Simulation summary

formula; symmetry; system; functional; remark; result; expt.
ZrCo2; Fd-3m; -; DFT (LDA); -; near-Fermi-level density of states (DOS, window half-width ≈ 0.2 eV) 1.173 states/eV per atom; -
hexagonal LiPt2Sn; P6_3/mmc, #194; -0.75% equibiaxial strain in (0001); DFT-PBE; doubtful; near-Fermi-level density of states (DOS, window half-width ≈ 0.2 eV) 0.392 states/eV per atom; -
WReS3Se; -; freestanding sheet, uniaxial strain ε_yy = +3%, y in-plane and ⊥ shortest lattice vector; DFT-PBE; -; "near-Fermi-level density of states (DOS, window half-width ≈ 0.2 eV) 0.525 states/eV per atom; energy relative to the unstrained structure 6.502 meV/atom; uniaxial stress (tension positive) 2.432 N/m"; -
orthorhombic Pd2CdAl3; Fmm2, #42; -; DFT-PBE; -; near-Fermi-level density of states (DOS, window half-width ≈ 0.2 eV) 0.404 states/eV per atom; -
trigonal TaSiC2; P3m1, #156; -; rev-vdW-DF2; -; near-Fermi-level density of states (DOS, window half-width ≈ 0.2 eV) 0.212 states/eV per atom; -
FeCoPt3Ni3; P-4m2; -; DFT-PBEsol; -; "near-Fermi-level density of states (DOS, window half-width ≈ 0.2 eV) 1.208 states/eV per atom; spin polarization P close to the Fermi level -71.41 %; largest atomic spin magnetic moment 3.035 μB"; -
manganese aluminum boride MAB phase; Cmmm, #65; -2.4% [100] uniaxial strain; DFT-PBE; -; "near-Fermi-level density of states (DOS, window half-width ≈ 0.2 eV) 0.480 states/eV per atom; spin polarization P close to the Fermi level 42.04 %; largest atomic spin magnetic moment 0.439 μB; energy relative to the unstrained structure 5.640 meV/atom; tension-positive uniaxial stress -8.579 GPa"; unstrained Mn2AlB2 (Cmmm): ordered moment = 0.71 μB (for Mn, at 1.6 K, by neutron diffraction)
orthorhombic Pt3Zn3Ga2; Pmm2, #25; -; DFT-PBEsol; -; near-Fermi-level density of states (DOS, window half-width ≈ 0.2 eV) 0.327 states/eV per atom; -
α-tungsten monoboride; -; -3% biaxial strain parallel to (001), zero out-of-plane strain; DFT-PBEsol; -; near-Fermi-level density of states (DOS, window half-width ≈ 0.2 eV) 0.278 states/eV per atom; -
orthorhombic GaAlB2As4; Pmm2, #25; -; DFT (r2SCAN); -; near-Fermi-level density of states (DOS, window half-width ≈ 0.2 eV) 0.285 states/eV per atom; -
WC-type niobium nitride; -; +2% [0001] uniaxial strain; DFT-PBE; -; near-Fermi-level density of states (DOS, window half-width ≈ 0.2 eV) 0.102 states/eV per atom; -
NiPt; Pm-3m; -; DFT (r2SCAN); -; near-Fermi-level density of states (DOS, window half-width ≈ 0.2 eV) 1.521 states/eV per atom; -
orthorhombic YVCoAu; Amm2, #38; at 10 GPa; rSCAN; -; "near-Fermi-level density of states (DOS, window half-width ≈ 0.2 eV) 0.613 states/eV per atom; Fermi-surface average of v_F 2.460 10⁵ m/s"; -
Ba2RuTaO6; P4/mmm; -; RPBE; -; "near-Fermi-level density of states (DOS, window half-width ≈ 0.2 eV) 0.288 states/eV per atom; spin polarization P close to the Fermi level -38.56 %; largest atomic spin magnetic moment 0.759 μB"; -
Mn3PtZn4; Cmmm; -; DFT (LDA); -; "near-Fermi-level density of states (DOS, window half-width ≈ 0.2 eV) 0.687 states/eV per atom; spin polarization P close to the Fermi level -42.74 %; largest atomic spin magnetic moment 2.884 μB"; -
monoclinic Hf2Ti2NbN5; Cm, #8; +1% [001] uniaxial strain; DFT-PBEsol; -; "near-Fermi-level density of states (DOS, window half-width ≈ 0.2 eV) 0.315 states/eV per atom; energy relative to the unstrained structure 1.607 meV/atom; tension-positive uniaxial stress 4.845 GPa"; -